Simulation summary

Within r²SCAN+rVV10, neutral V_Sb (next to 5 S and 1 Se) in S₃Sb₄Se₃ (No. 11) (40 atoms per supercell) is found to have a theoretical max. energy gap near EF of 0.575 eV and a theoretical electronic gap between occupied and empty levels of 0.000 eV. When S3Sb4Se3 (alloy, Pnma) is measured, the band gap is 1.33 eV (nanostructure, optical absorption).

Within PBEsol, Ba2AuO2I (R-3m) is found to have a theoretical max. energy gap near EF of 2.128 eV and a theoretical electronic gap between occupied and empty levels of 2.128 eV.

Te_S (site 5 of 5) in Cd₂Mg₂S₅Zn (No. 44) (site fraction 1/15) was studied in r2SCAN, where its theoretical max. energy gap near EF equals 2.313 eV and its theoretical electronic gap between occupied and empty levels equals 2.313 eV.

Within HSE06, copper cadmium germanium selenide (Cu₂CdGeSe₄) (No. 7) (remark: doubtful) is found to have a theoretical max. energy gap near EF of 1.034 eV. Measurements on Cu2CdGeSe4 (α, stannite type, I-42m) find a band gap of 1.2 eV.